Simulation summary

Within HSE03, Ru7Co (#225) (remark: doubtful) is found to have a VRH shear modulus G of 223.1 GPa, a Hill-averaged Young's modulus of 549.4 GPa, an elastic modulus C44 of 268.6 GPa, a Hill-averaged Poisson ratio of 0.232, an aggregate compressional wave velocity VP of 7.206 km s⁻¹ and a polycrystalline transverse sound velocity of 4.258 km s⁻¹.
Ti5Co6Cu (#71) was studied in EAM (force field) (remark: doubtful: it relaxed to a cell whose proportions differ from the given one's by over 8%), where its VRH shear modulus G equals 41.62 GPa, its Hill-averaged Young's modulus equals 113.7 GPa, its Hill-averaged Poisson ratio equals 0.366, its aggregate compressional wave velocity VP equals 5.454 km s⁻¹, its polycrystalline transverse sound velocity equals 2.510 km s⁻¹ and its Debye characteristic temperature from elastic data equals 351.4 K.
Within HSE06, TlCrF6 (#148) is found to have a VRH shear modulus G of 23.78 GPa, a Hill-averaged Young's modulus of 52.59 GPa, an elastic modulus C11 of 47.17 GPa, an elastic modulus C12 of -9.51 GPa, an elastic modulus C13 of 21.93 GPa and an elastic modulus C33 of 69.33 GPa.
Within MACE-MPA-0 (machine-learned potential), KRuF2Cl2 (P4/mmm) is found to have a VRH shear modulus G of 22.33 GPa, a Hill-averaged Young's modulus of 58.16 GPa, an elastic modulus C11 of 143.9 GPa, an elastic modulus C12 of 15.44 GPa, an elastic modulus C13 of 13.05 GPa and an elastic modulus C33 of 84.20 GPa.
Nb3ZnIn2 (#123) (on the lattice of Zr3ZnIn2) was studied in PBEsol, where its VRH shear modulus G equals 41.78 GPa, its Hill-averaged Young's modulus equals 106.8 GPa, its elastic modulus C11 equals 150.0 GPa, its elastic modulus C12 equals 30.83 GPa, its elastic modulus C13 equals 55.54 GPa and its elastic modulus C33 equals 136.7 GPa.
CaNiSi2 (R-3m) was studied in HISS (remark: doubtful: differences from other cells or methods may come from unequal k-meshes, smearings or other settings), where its VRH shear modulus G equals 54.56 GPa and its Hill-averaged Young's modulus equals 136.7 GPa.
Mn2AlZn (#123) was studied in HSE06 (remark: doubtful), where its VRH shear modulus G equals 53.93 GPa, its Hill-averaged Young's modulus equals 132.5 GPa, its elastic modulus C11 equals 133.2 GPa, its elastic modulus C12 equals 59.25 GPa, its elastic modulus C13 equals 59.07 GPa and its elastic modulus C33 equals 113.1 GPa.
Within PBEsol, RbNaPo (#129) is found to have a VRH shear modulus G of 7.81 GPa, a Hill-averaged Young's modulus of 20.09 GPa, an elastic modulus C11 of 28.28 GPa, an elastic modulus C12 of 6.47 GPa and an elastic modulus C13 of 11.89 GPa.
V2Ni2Au (#127) was studied in SevenNet-l3i5 (machine-learned potential), where its VRH shear modulus G equals 30.34 GPa, its Hill-averaged Young's modulus equals 86.03 GPa, its elastic modulus C11 equals 247.6 GPa, its elastic modulus C12 equals 160.7 GPa, its elastic modulus C13 equals 167.6 GPa and its elastic modulus C33 equals 165.8 GPa.
Within r2SCAN, ε-FeSi (P213) is found to have a VRH shear modulus G of 168.0 GPa, a Hill-averaged Young's modulus of 409.9 GPa, an elastic modulus C11 of 446.5 GPa, an elastic modulus C12 of 142.8 GPa and an elastic modulus C44 of 179.7 GPa. In the lab, FeSi (P213) shows a shear modulus of 116.5 GPa (ultrasonic interferometry with synchrotron X-rays), a Young's modulus of 310 GPa, a C11 of 316.7 GPa (single crystal, 300 K), a C12 of 113 GPa (single crystal, 300 K) and a C44 of 125.2 GPa (single crystal, 300 K).
Within MACE-MPA-0 (machine-learned potential), TiBi2Sb (Cmc21) (on the lattice of HfBi2Sb) is found to have a VRH shear modulus G of 21.04 GPa, a Hill-averaged Young's modulus of 55.37 GPa, a Hill-averaged Poisson ratio of 0.316, an aggregate compressional wave velocity VP of 2.926 km s⁻¹, a polycrystalline transverse sound velocity of 1.518 km s⁻¹ and a Debye characteristic temperature from elastic data of 169.2 K.
MoPt3 (#194) was studied in MACE-MPA-0 (machine-learned potential), where its VRH shear modulus G equals 108.6 GPa, its Hill-averaged Young's modulus equals 287.0 GPa, its relative energy vs. the Pmmn polymorph equals 46.62 meV per atom, its Hill-averaged Poisson ratio equals 0.322, its aggregate compressional wave velocity VP equals 4.723 km s⁻¹ and its polycrystalline transverse sound velocity equals 2.419 km s⁻¹.
AlGaN2 (P-3m1) was studied in PBEsol, where its VRH shear modulus G equals 182.7 GPa, its Hill-averaged Young's modulus equals 440.0 GPa, its elastic modulus C11 equals 541.1 GPa, its elastic modulus C12 equals 124.3 GPa and its elastic modulus C13 equals 77.10 GPa.
Within r²SCAN+rVV10, Sn2PtS6 (#164) is found to have a VRH shear modulus G of 26.06 GPa, a Hill-averaged Young's modulus of 64.51 GPa, an elastic modulus C11 of 159.0 GPa, an elastic modulus C12 of 43.43 GPa and an elastic modulus C13 of 16.26 GPa.
Within PBEsol, CoAs2O6 (#162) is found to have a VRH shear modulus G of 77.83 GPa, a Hill-averaged Young's modulus of 202.6 GPa, an elastic modulus C11 of 360.3 GPa, an elastic modulus C12 of 172.8 GPa, an elastic modulus C13 of 83.89 GPa and an elastic modulus C33 of 215.9 GPa.
Within MACE-MPA-0 (machine-learned potential), MgSc2Fe (#123) is found to have a VRH shear modulus G of 35.60 GPa, a Hill-averaged Young's modulus of 89.96 GPa, an elastic modulus C11 of 141.5 GPa, an elastic modulus C12 of 26.06 GPa, an elastic modulus C13 of 48.35 GPa and an elastic modulus C33 of 67.11 GPa.
V2NbGe2 (#127) was studied in MACE-MPA-0 (machine-learned potential), where its VRH shear modulus G equals 98.08 GPa, its Hill-averaged Young's modulus equals 250.0 GPa, its elastic modulus C11 equals 321.4 GPa, its elastic modulus C12 equals 113.2 GPa, its elastic modulus C13 equals 130.2 GPa and its elastic modulus C33 equals 273.6 GPa.
CoCl2 (#164) was studied in rev-vdW-DF2, where its VRH shear modulus G equals 11.24 GPa, its Hill-averaged Young's modulus equals 29.66 GPa, its largest local spin magnetic moment μ_spin equals 2.481 Bohr magnetons, its relative energy vs. the R-3m polymorph equals -0.82 meV per atom and its Hill-averaged Poisson ratio equals 0.320. Experiment gives CoCl2 (rhombohedral, R-3m) an ordered moment of 3.1 μB (for Co, neutron diffraction).
Within PET-MAD-S 1.6 (machine-learned potential), Pd3Pb4 (#166) is found to have a VRH shear modulus G of 17.91 GPa, a Hill-averaged Young's modulus of 49.67 GPa, an elastic modulus C11 of 88.93 GPa, an elastic modulus C12 of 64.56 GPa, an elastic modulus C13 of 62.12 GPa and an elastic modulus C33 of 101.0 GPa.
CuAgGa2Se4 (#39) was studied in PET-OMAD-S (machine-learned potential), where its VRH shear modulus G equals 21.08 GPa, its Hill-averaged Young's modulus equals 56.61 GPa, its highest Γ-point phonon frequency of the simulation cell equals 261.9 cm^-1, its E − E(I-4 ordering) equals 32.49 meV per atom, its Hill-averaged Poisson ratio equals 0.343 and its aggregate compressional wave velocity VP equals 3.950 km s⁻¹.
Within PET-OMat-S (machine-learned potential), PdNi2Zn (#123) is found to have a VRH shear modulus G of 48.85 GPa, a Hill-averaged Young's modulus of 133.1 GPa, an elastic modulus C11 of 191.3 GPa, an elastic modulus C12 of 165.0 GPa, an elastic modulus C13 of 136.8 GPa and an elastic modulus C33 of 198.0 GPa.
Within SevenNet-l3i5 (machine-learned potential), Sr3RuO6 (#148) is found to have a VRH shear modulus G of 29.55 GPa, a Hill-averaged Young's modulus of 79.88 GPa, an elastic modulus C11 of 144.8 GPa, an elastic modulus C12 of 64.31 GPa, an elastic modulus C13 of 70.44 GPa and an elastic modulus C33 of 111.8 GPa.
NaLuTe2 (R-3m) was studied in r2SCAN, where its VRH shear modulus G equals 22.05 GPa, its Hill-averaged Young's modulus equals 54.27 GPa, its elastic modulus C11 equals 74.18 GPa, its elastic modulus C12 equals 18.56 GPa and its elastic modulus C13 equals 18.20 GPa.
Within rev-vdW-DF2, HgClI (P21/m) is found to have a VRH shear modulus G of 5.22 GPa, a Hill-averaged Young's modulus of 13.49 GPa and a Hill-averaged Poisson ratio of 0.293.